Computed values

With r²SCAN, we obtain for Li2BeSiO4 (space group Pc) a net moment of 0.0 μB per atom.
Calculations on a dilute Cu solute in Hf3Sc2N4 (space group P-3m1, no. 164) with r²SCAN yield a heat of solution of Cu of 2.65 eV, a heat of solution of Cu at saturation of 3.18 eV, a change of volume by one atom of Cu of 11.0 Å³ and an excess of the heat at saturation over that from the element of 0.54 eV.
Calculations on the orthorhombic inverse perovskite Ca3GeO(001) surface (space group Pnma, no. 62) with r²SCAN yield a surface energy of 0.8 J/m².
Calculations on the Ni5GeO10B2(101) surface (space group Pmc2_1, no. 26) with r2SCAN+U yield a surface energy of 1.2 J/m².
Calculations on CaGeF6 (space group Fm-3m) with HSE06 yield a theoretical band gap of 8.9 eV.
With HSE06+D3, we obtain for Mg2TeSe (space group I-42d) a net moment of 0.0 μB per atom.
Calculations on MgY2O (space group R-3m, no. 166) with r²SCAN yield a net moment of 0.0 μB per atom.
With r2SCANh, we obtain for AgInSe2O8 (space group C2/m, no. 12) a theoretical band gap of 2.6 eV.
With r2SCAN+rVV10, we obtain for a neutral Se vacancy in K2SnSe3 (space group P-1) (Se-rich) a defect formation energy of 1.3 eV.
With r2SCAN+rVV10, we obtain for Be_i in ordered In0.125Ga0.875Sb (space group F-43m, no. 216) a binding energy of one added Be atom of -2.78 eV, a volume that one added Be atom takes up of 27.5 Å³ and a change of the cell's net moment with one Be atom added of 0.00 μB.
Calculations on the GaCo3Fe2(11-20) surface (space group P-3m1, no. 164) with r²SCAN yield a work function of 4.8 eV.
With r²SCAN, we obtain for La5AgTe4 (space group C2/m) (elements: metals) an energy of the cheapest swap of two unlike atoms of -0.03 eV.
Calculations on W_Ho in HoKO2 (space group R-3m, no. 166) with the study of a defect in HSE06 (with r2SCAN's lattice and size correction) (remark: 4f levels left out) yield a defect's donor level by HSE06, below the conduction-band bottom of 1.79 eV and a defect's deepest level by HSE06, from the nearer band edge of 2.42 eV.
With r²SCAN, we obtain for the wurtzite cadmium selenide(10-10) surface a semilocal ionisation energy of 6.02 eV. When CdSe (P63mc) is measured, the ionisation energy is 6.62 eV (photoemission).
Calculations on La8RuV7O32 (space group P1) with HSE06 (remark: the magnetic order is undecided) yield a net moment of 0.0 μB per atom.
Calculations on the (310) surface of NiFeV4O12 (space group C2) with r²SCAN (remark: may be polar) yield a surface energy of 0.6 J/m².
With r²SCAN, we obtain for the Pt3NbTa2(001) surface (space group Pmma, no. 51) a work function of 4.4 eV.
With r²SCAN, we obtain for Y3Ca (space group P-6m2, no. 187) a density of 3.61 g/cm³, an energy above competing phases of 39 meV/atom, a cohesive energy of 3.57 eV/atom and a states at Fermi level of 0.72 per eV per atom.
With r²SCAN, we obtain for Ga3NiPm (space group I4mm, no. 107) (remark: 4f moments left out) a net moment of 0.0 μB per atom.
Calculations on InBiTe3 (space group P2_1/m, no. 11) with G0W0 with spin-orbit coupling yield a theoretical band gap of 0.4 eV.
Calculations on SnIn4Se4 (space group Pa-3, no. 205) with r²SCAN yield a net moment of 0.0 μB per atom.
Calculations on ZrP (space group Fm-3m) with r²SCAN yield an energy of formation of -1.5 eV per atom.
Calculations on Sr4OF6 (space group P4_2/nmc, no. 137) with r²SCAN yield a shear modulus of 30 GPa and a Young's modulus of 79 GPa.
Calculations on SnTiS3 (space group Pnma, no. 62) with r2SCAN+rVV10 yield a density of 4.06 g/cm³, an energy above competing phases of -1 meV/atom and a cohesive energy of 4.64 eV/atom.